{"formula": "CuAu", "sg": "Pm-3m", "case": "(001) in-plane biaxial strain of +2.4%", "xc": "HSEsol", "calculated band-gap energy [eV]": 0.0}
{"formula": "ZnCdMg2Te4", "sg": "I-42m", "case": "(001) in-plane biaxial strain of +2%", "xc": "r2SCAN", "calculated band-gap energy [eV]": 2.0}
{"formula": "CH7N7O4", "sg": "Pc", "case": "(001) in-plane biaxial strain of -1%", "xc": "HSE06+D3(BJ)", "remark": "doubtful: the cell isn't fully relaxed", "calculated band-gap energy [eV]": 4.0}
{"formula": "TlTe", "sg": "I4/mcm", "xc": "BLYP", "remark": "doubtful: so small a gap may close between the k-points", "calculated band-gap energy [eV]": 0.0}
{"formula": "Zn2CaCs2S4", "sg": "C2/m", "case": "+2% strain along the [010] axis, no transverse cell relaxation", "xc": "PBEsol", "calculated band-gap energy [eV]": 2.5}
{"formula": "Ti2La2SiO9", "sg": "C2/m", "xc": "GW (G₀W₀@r2SCAN)", "calculated band-gap energy [eV]": 4.7}
{"formula": "GeAsSe", "sg": "Pnna", "xc": "HSE06+D3(BJ)", "calculated band-gap energy [eV]": 2.4}
{"formula": "AlGaSe3", "sg": "Cmc21", "case": "+2.4% biaxial strain in (010), no Poisson relaxation", "xc": "LMBJ", "calculated band-gap energy [eV]": 2.3}
{"formula": "YBO2Se", "sg": "Cmc21", "xc": "B1WC", "calculated band-gap energy [eV]": 3.4, "lab value": "band gap 3.45 eV (optical)"}
{"formula": "CaCdV2O7", "sg": "C2", "xc": "r2SCANh", "calculated band-gap energy [eV]": 4.3}
{"formula": "CdPb2Br6", "sg": "P-31m", "xc": "HSE06", "calculated band-gap energy [eV]": 3.7}
{"formula": "Ni5Pd2Fe2", "sg": "C2/m", "case": "(010) in-plane biaxial strain of +3%", "xc": "HSE06", "calculated band-gap energy [eV]": 0.0}